Q: What does hybrid DFT (HSE06) give for B2 MnPd ((111) biaxial strain, ε = -3%) (remark: not the ground state)?
A: The average volume per atom is 15.1 Å³ per atom.
Measurements on unstrained MnPd (Pm-3m) find a volume of 15.63 Å³/atom (diffraction).

Q: What does MACE-MPA-0 (machine-learned potential) give for YCu₂GeP in I4mm, No. 107?
A: The E_form is -0.60 eV/atom.

Task: estimate the hybrid DFT (HSE06) result for FeRh₄ZnSn₂ in P4/mmm, No. 123 (remark: not the ground state; doubtful: it includes the strain energy of another functional's geometry).
Answer: E_form -0.65 eV/atom

Q: What does hybrid DFT (HSE06) give for Y₃Pd₂In₃ in P-62m, No. 189 ((0001) biaxial strain, ε = -1.6%)?
A: The theoretical energy band gap is 0.00 eV.

Task: estimate the DFT-LDA result for MnAgIn2Te4 in I-42m (remark: doubtful: it includes the strain energy of another functional's geometry).
Answer: E_form -0.05 eV/atom

Q: What does DFT (r2SCAN) give for TiVO₄ in I-4m2, No. 119 ((001) biaxial strain, ε = +1.5%)?
A: The total magnetic moment per atom is 0.17 Bohr magnetons per atom.

Q: What does hybrid DFT (HSE06) give for BaPbAl₄S₈ in P422, No. 89 (under biaxial strain of +3% in the (100) plane, other dimensions fixed)?
A: The theoretical energy band gap is 3.92 eV.

Q: What does DFT (PBEsol) give for HgSe in R3m?
A: The average volume per atom is 29.0 Å³ per atom.
As measured, HgSe (F-43m) has a volume of 27.98 Å³/atom (diffraction).

Task: estimate the DFT (r2SCAN) result for SrIrNiBiSb in P4/nmm.
Answer: spectral reflectance at 589 nm 44.24 %, n(589 nm) 2.231, k at 589 nm 2.359, n(193 nm) 1.846 and k at 193 nm 2.015

Task: estimate the PBEsol+D3(BJ) result for GaAl2Sb3 in P3m1 (P3m1 order with 17% unlike pairs).
Answer: theoretical minimum vertical band gap 0.394 eV

Q: What does hybrid DFT (HSE06) give for Zn₃CdSe₄ in Cm, No. 8?
A: The average nearest-neighbor distance at the 4-coordinate Cd site is 2.616 Å.

Q: What does MS-PBEl give for MoNi₇ in Fm-3m, No. 225?
A: The density of states N(E) averaged over approximately EF ± 0.2 eV is 1.078 states/eV per atom, the degree of spin polarisation around EF is -34.01 % and the largest single-site spin moment (m_max) is 0.942 μ_B.

Task: estimate the DFT (PBEsol) result for Rb₃K₂AgSb₂ in R-3m, No. 166.
Answer: E_form -0.39 eV/atom

Task: estimate the DFT (PBEsol) result for PtZnPb₂O₆ in R3, No. 146 (R3 ordered phase, 47% dissimilar pairs).
Answer: E_form -0.96 eV/atom

Task: estimate the hybrid DFT (HSE06) result for cation-ordered orthorhombic zinc titanium nitride.
Answer: theoretical energy band gap 3.53 eV

Q: What does PET-OMat-S (machine-learned potential) give for NbRh₄Al in F-43m, No. 216?
A: The VRH shear modulus G is 71.41 GPa, the VRH Young's modulus is 192.7 GPa, the elastic constant C11 is 292.3 GPa, the elastic constant C12 is 173.2 GPa, the elastic constant C44 is 80.64 GPa and the isotropic Poisson ratio (VRH) is 0.349.

Task: estimate the OFR2 result for LuFeSi in Pnma, No. 62.
Answer: theoretical energy band gap 0.00 eV

Q: What does MN12-SX give for GaSe (gallium selenide) in Pnnm, No. 58?
A: The onset of the high-absorption region (α ≥ 10/μm) is 2.587 eV, the spectral reflectance at 589 nm is 33.99 %, the n(589 nm) is 3.796, the k at 589 nm is 0.000, the n(193 nm) is 1.748 and the k at 193 nm is 2.535.
In experiments on GaSe (phase not stated), the refractive index is 2.75 (single crystal, at 1547 nm).

Q: What does DD-RSH-CAM give for LuSbO₄ in P2₁/c, No. 14?
A: The theoretical minimum vertical band gap is 5.857 eV.

Task: estimate the MACE-MPA-0 (machine-learned potential) result for MnFe₆ in C2/m, No. 12 (remark: not the ground state).
Answer: average volume per atom 10.8 Å³ per atom

Q: What does MACE-MPA-0 (machine-learned potential) give for Pd6Mn5Fe in C2/m (remark: not the ground state)?
A: The VRH shear modulus G is 43.96 GPa, the VRH Young's modulus is 117.6 GPa, the isotropic Poisson ratio (VRH) is 0.338, the speed of sound (longitudinal, polycrystalline) is 4.487 km/s, the aggregate shear-wave velocity VS is 2.222 km/s and the elastic Debye temperature θD is 300.7 K.

Task: estimate the DFT (PBEsol) result for SnGe3Si6 in Imm2 (+1.5% shear strain between [001] and [010]).
Answer: ΔE vs. the undeformed cell 0.940 meV/atom and shear stress 0.912 GPa

Q: What does optB88-vdW give for C₂H₈IN in C2/m, No. 12?
A: The average volume per atom is 11.1 Å³ per atom.

Task: estimate the DFT-LDA result for β-PbO in Pbcm (+1.6% uniaxial strain along [001], other dimensions held).
Answer: orientationally averaged effective hole mass (harmonic average) 4.707 m₀

Q: What does WC give for SrLaScO₄ in I4mm, No. 107?
A: The average electron effective mass is 0.71 m₀.

Q: What does DFT (PBEsol) give for InRu₂P in Cmcm, No. 63?
A: The average volume per atom is 15.0 Å³ per atom.

Task: estimate the PET-OMat-S (machine-learned potential) result for NpFe₂Si₂ in I4/mmm, No. 139.
Answer: average volume per atom 14.7 Å³ per atom

Task: estimate the DFT (r2SCAN) result for InAl₅PAs₅ in P3m1, No. 156.
Answer: lattice parameter a 4.026 Å, c 19.93 Å, ρ 3.889 g/cm^3 and ⟨dNN⟩ 2.464 Å

Q: What does DFT (PBEsol) give for Mg₂HfAu₂Ga₂ in R-3m, No. 166?
A: The average volume per atom is 18.4 Å³ per atom.

Task: estimate the DFT (PBEsol) result for Li₂CdIn in F-43m, No. 216.
Answer: average volume per atom 18.5 Å³ per atom

Task: estimate the DFT (r2SCAN) result for CdSnO₃ (cadmium metastannate) in R-3c, No. 167 ((0001) biaxial strain, ε = -1%).
Answer: average volume per atom 12.3 Å³ per atom

Q: What does GAM give for MgHgPb2As4 in I-4 (on the lattice of MgHgSn2As4)?
A: The VRH shear modulus G is 18.22 GPa, the VRH Young's modulus is 48.18 GPa, the elastic constant C11 is 60.37 GPa, the elastic constant C12 is 37.44 GPa, the elastic constant C13 is 37.84 GPa and the elastic constant C33 is 59.25 GPa.